Computed values

When GaZn2Si (space group #225) (at 12 GPa) is calculated with r²SCAN, the theoretical electronic band gap is 0.00 eV. When ZnBa2TeO6 (space group #225) is calculated with r²SCAN, the theoretical electronic band gap is 1.60 eV. In experiments on ZnBa2TeO6 (12-layer polytype, R-3m), the band gap is 3.52 eV (powder, UV-visible absorption). We ran LAK on Ge2S3Se (space group P3m1) (remark: doubtful: the gap is so narrow that the bands may be crossed or inverted) and found that its theoretical electronic band gap is 0.11 eV. We ran LDA on Sn3Sb4 (space group #220) (at 3 GPa) and found that its theoretical electronic band gap is 0.00 eV. When AgPb4Se4S4 (space group R3m) is calculated with PBE+D3(BJ), the theoretical electronic band gap is 0.00 eV. We ran HSE06@PBE on PtCdH6 (space group #148) (at 6 GPa) and found that its theoretical electronic band gap is 2.09 eV. We ran LDA on ordered In0.5Ga0.5Te (space group #23) and found that its theoretical electronic band gap is 0.00 eV. When AsSbSeTe2 (space group #44) is calculated with r²SCAN+D3(BJ), the theoretical electronic band gap is 0.00 eV. When Y2La4O9 (space group #12) (+1% biaxial strain in the (001) plane) is calculated with PBE, the theoretical electronic band gap is 3.95 eV. When Ga2Al3Sb5 (space group R3m) is calculated with BLYP, the theoretical electronic band gap is 0.00 eV. We ran PBEsol on Ba2HfPbO6 (space group P4/mmm) and found that its theoretical electronic band gap is 0.47 eV. When SiC (space group #156) is calculated with PBE0@PBE, the theoretical electronic band gap is 3.29 eV. In experiments on SiC (4H, P63mc), the band gap is 3.2 eV (indirect). When Cu2SSe (space group P3m1) (-1.5% biaxial strain in the (0001) plane) is calculated with vdW-DF2, the theoretical electronic band gap is 0.00 eV. When Sb2S3 (space group #62) is calculated with HSE06@PBE, the theoretical electronic band gap is 1.71 eV. When it is measured, the band gap is 1.68 eV. We ran PBE on ordered Mg0.5Zn0.5O (space group #115) (-1% biaxial strain in the (001) plane) and found that its theoretical electronic band gap is 2.09 eV. In experiments on Mg0.5Zn0.5O (alloy, P63mc), the band gap is 4.5 eV (film). We ran HSE06@PBE on NbTaLi2O6 (space group #146) (R3 order with 100% unlike pairs) and found that its theoretical electronic band gap is 5.44 eV. We ran HSE06@PBE on BP (space group P-6m2) and found that its theoretical electronic band gap is 1.04 eV. Measurements on BP (F-43m) find a band gap of 2.1 eV. We ran MS2 on GaP (space group I-4m2) and found that its theoretical electronic band gap is 0.00 eV. In experiments on GaP (phase not stated), the band gap is 2.26 eV (indirect, approximate). We ran r²SCAN on NaCsGeBr6 (space group F-43m) and found that its theoretical electronic band gap is 0.62 eV. When AlAsO4 (space group #82) is calculated with PBE, the theoretical electronic band gap is 4.38 eV. We ran PBE on Co2GeSi (space group P21) (+1% uniaxial strain along [010]) and found that its theoretical electronic band gap is 0.00 eV. We ran PBE+D3(BJ) on ordered Cd0.5Hg0.5Se (space group #156) (on the lattice of CdHgS2) and found that its theoretical electronic band gap is 0.00 eV. We ran PBEsol on CdZnSeTe (space group #25) (+1% uniaxial strain along [010]) and found that its theoretical electronic band gap is 0.54 eV. When SnSi7C8 (space group R3m) (-1% biaxial strain in the (0001) plane) is calculated with GFN1-xTB (tight binding), the theoretical electronic band gap is 1.73 eV.